compound; space group; case; method; remark; result; lab value
Ga₄PAs₃; Amm2; +3% (001) biaxial strain; DFT (r2SCAN); -; "maximum first-shell bond length around phosphorus 2.433 Å; out-of-plane strain ε⊥ for the (001) orientation -2.607 %"; -
Ta₂Nb₄AsP₅; Cm; -; PET-MAD-S 1.6 (machine-learned potential); without LO-TO splitting; highest-frequency Γ mode without LO–TO splitting 389 cm^-1; -
Mn₂SSe; C2/m; -0.8% axial strain in the [001] direction; hybrid DFT (HSE06); -; net magnetization 0.00 μB per atom; -
Sn4S5SeTe2; Cm; +4.5% biaxial strain in the (010) plane, other dimensions held; DFT-PBE; -; "strain energy 16.33 meV per atom; half-trace of the in-plane stress tensor (compression negative) 1.669 GPa"; -
yavapaiite-type BaMoP₂O₈; -; -; DFT-PBE; doubtful; "DOS near EF (about ±0.4 eV) 0.233 states/eV per atom; spin polarization near EF 99.73 %"; -
IrNi₃Ge₂Si₂; Pm; -; revPBE; -; volume 13.8 Å³/atom; -
rhombohedral tungsten disulfide; -; -1.5% (0001) biaxial strain; PBE+D3(BJ); -; out-of-plane strain ε⊥ for the (0001) orientation 0.752 %; -
PbSrSn2Se6; Imm2; -; DFT-PBEsol; -; DOS near EF (about ±0.2 eV) 0.267 states/eV per atom; -
Sn₂SSe; R3̄m; -; PET-MAD-S 1.6 (machine-learned potential); -; volume 26.0 Å³/atom; -
1T-niobium diselenide; P3̄m1; -1% (0001) biaxial strain; PBE+D3(BJ); -; "DOS near EF (about ±0.2 eV) 0.523 states/eV per atom; ⟨vF⟩ 5.431 10⁵ m/s; strain energy 2.378 meV per atom; half-trace of the in-plane stress tensor (compression negative) -1.810 GPa"; -
Zr₂Fe₄SnC; P4/mmm; -; PET-OMat-S (machine-learned potential); without LO-TO splitting; highest-frequency Γ mode without LO–TO splitting 287 cm^-1; -
In₂SbAs; P4̄m2; +1% (001) biaxial strain; DFT (LDA); -; volume 30.9 Å³/atom; -
SnGe₃; P3m1; under +3% shear between [11̄00] and [0001]; GFN1-xTB (tight binding); -; "strain energy 1.642 meV per atom; tangential stress 0.663 GPa"; -
LiMnO₂ (lithium manganese(III) oxide); P1̄; -3% (001) biaxial strain; DFT (r2SCAN); -; maximum local spin moment 3.558 μ_B; unstrained LiMnO2 (Pmmn): ordered moment 3.69 μB (for Mn, 11 K, neutron powder diffraction)
Mg₃CTe; Pm3̄m; ε_biax = +1.6% in the (001) plane, all other strains zero; PBE0@PBE; -; computed Eg (direct) 2.031 eV; -
In₂Te₃ (indium(III) telluride); -; two-dimensional crystal, in the Sb₂Te₃ lattice; PBEsol+D3; -; me* 0.15 m_e; -
Cs4RhAuC4; P-3m1; -; PET-OMat-S (machine-learned potential); -; "arithmetic mean of the Voigt and Reuss shear moduli 9.96 GPa; modulus of elasticity (Hill average) 26.91 GPa; elastic stiffness constant C11 28.88 GPa; elastic stiffness constant C12 19.39 GPa; elastic stiffness constant C13 6.89 GPa; elastic stiffness constant C33 210.1 GPa"; -
ScAlO3 perovskite; Pnma; +3% uniaxial strain along [001], other dimensions held; rigid-ion Morse (force field); -; "strain energy 10.85 meV per atom; uniaxial stress σ (positive in tension) 11.88 GPa"; -
SnSi₃S₈; C2; -; PET-OMat-S (machine-learned potential); -; volume 25.1 Å³/atom; -
Li₂ClI; R3̄m; -2.4% (101̄0) biaxial strain; DFT-PBE; -; computed Eg (direct) 3.363 eV; -
B₄N₃P; Cm; -; DFT (r2SCAN); -; "unit-cell parameter a 10.23 Å; lattice parameter b 2.714 Å; c lattice constant 4.762 Å; calculated density 3.290 g cm⁻³; mean NN distance 1.630 Å; β (conventional cell) 117.5 deg"; -
In₂TeS; Ima2; -; DFT-PBE; -; formation energy from the elements -0.34 eV per atom; -
rock-salt NbC; Fm-3m; +2.4% biaxial strain in the (001) plane, other dimensions held; DFT-PBEsol; without LO-TO splitting; highest-frequency Γ mode without LO–TO splitting 541 cm^-1; unstrained NbC (Fm-3m): zone-centre TO phonon 17 THz, or 567 cm⁻¹ (zone-centre optical mode, TO and LO not distinguished)
PtNi₃Si₄; Amm2; -; DFT (r2SCAN); -; DOS near EF (about ±0.2 eV) 0.247 states/eV per atom; -